{"compound": "B2 GaRu", "space_group": "Pm-3m, no. 221", "system": "+0.75% biaxial strain parallel to (001)", "method": "optB88-vdW", "calculated electronic band gap [eV]": 0.00}
{"compound": "ordered Zr0.25Ti1.75N", "space_group": "Amm2, no. 38", "system": "[100] axis strained by +2.4%, remaining dimensions unchanged", "method": "r²SCAN", "calculated electronic band gap [eV]": 0.00}
{"compound": "VTiHf2O8", "space_group": "Pmm2, no. 25", "system": "+0.8% axial strain in the [010] direction", "method": "r²SCAN", "calculated electronic band gap [eV]": 0.00}
{"compound": "Ag2CaSi2", "space_group": "I4/mmm, no. 139", "system": "+1.2% biaxial strain parallel to (100)", "method": "vdW-DF-C09", "calculated electronic band gap [eV]": 0.00}
{"compound": "SnGa2La5", "space_group": "I4/mcm, no. 140", "method": "HSE", "calculated electronic band gap [eV]": 0.00}
{"compound": "CuTePSe", "space_group": "R3m, no. 160", "method": "GGA-PBEsol", "remark": "doubtful: the gap is so narrow that the bands may be crossed or inverted", "calculated electronic band gap [eV]": 0.05}
{"compound": "RhLi2Cs2O4", "space_group": "Immm, no. 71", "method": "HSE", "calculated electronic band gap [eV]": 1.76}
{"compound": "Ir3Ca2As4", "space_group": "P4mm, no. 99", "system": "[001] axis strained by +1.5%, remaining dimensions unchanged", "method": "TM", "calculated electronic band gap [eV]": 0.00}
{"compound": "Pt2AgCu3Al2", "space_group": "R3m", "method": "DFT-LDA", "calculated electronic band gap [eV]": 0.00}
{"compound": "Si2C3", "space_group": "Imma", "system": "+1.6% biaxial strain in the (010) plane", "method": "HSE06+D3(BJ)", "calculated electronic band gap [eV]": 0.00}
{"compound": "Zn4InAlO7", "space_group": "P63/mmc", "system": "-2.4% uniaxial strain along [1-100]", "method": "HSE06@PBE", "calculated electronic band gap [eV]": 3.04}
{"compound": "ZnAgSc2", "space_group": "Cmcm, no. 63", "method": "HSE", "calculated electronic band gap [eV]": 0.00}
{"compound": "MoBi2O6", "space_group": "I-42m, no. 121", "method": "evGW0@r2SCAN", "calculated electronic band gap [eV]": 3.90, "expt.": "MoBi2O6 (Pca21): optical gap 2.72 eV (direct transition assumed, diffuse reflectance Tauc plot)"}
{"compound": "CuInTe2", "space_group": "Pmn21", "system": "+3% biaxial strain in the (001) plane, other dimensions held", "method": "HISS", "calculated electronic band gap [eV]": 0.67, "expt.": "unstrained CuInTe2 (I-42d): band gap 0.96 eV"}
{"compound": "NbHf2B6", "space_group": "P6/mmm, no. 191", "method": "HSE", "calculated electronic band gap [eV]": 0.00}
{"compound": "delafossite AgAlO2", "space_group": "R-3m", "system": "-0.75% uniaxial strain along [11-20]", "method": "HSE", "calculated electronic band gap [eV]": 2.87, "expt.": "unstrained AgAlO2 (R-3m): optical gap 3.6 eV (powder, diffuse reflectance)"}
{"compound": "POCl3", "space_group": "Pmn21", "system": "at 3 GPa", "method": "HSE06+D3", "calculated electronic band gap [eV]": 6.42}
{"compound": "rhombohedral graphite (C)", "system": "+1% axial strain in the [0001] direction", "method": "TASK", "calculated electronic band gap [eV]": 0.00, "expt.": "unstrained C (diamond, Fd-3m): band gap 5.5 eV (300 K)"}
{"compound": "ZnCdCs4Ge2", "space_group": "C2/m, no. 12", "system": "+1.5% biaxial strain parallel to (001)", "method": "HSE", "calculated electronic band gap [eV]": 0.79}
{"compound": "TiPt2S2Se4", "space_group": "P3m1", "method": "rev-vdW-DF2", "calculated electronic band gap [eV]": 0.00}
{"compound": "VS2", "space_group": "P-3m1, no. 164", "system": "lattice fixed to that of SeS2", "method": "sX-LDA", "calculated electronic band gap [eV]": 0.00}
{"compound": "SnGeSe3", "space_group": "P-31m, no. 162", "method": "HSEsol", "calculated electronic band gap [eV]": 0.00}
{"compound": "Mn2Hf2N", "space_group": "Cmmm, no. 65", "system": "lattice fixed to that of Hf2Ti2N", "method": "optB86b-vdW", "calculated electronic band gap [eV]": 0.00}
{"compound": "AgPd5", "space_group": "C2/m, no. 12", "system": "+2% biaxial strain parallel to (001)", "method": "GGA-PBEsol", "calculated electronic band gap [eV]": 0.00}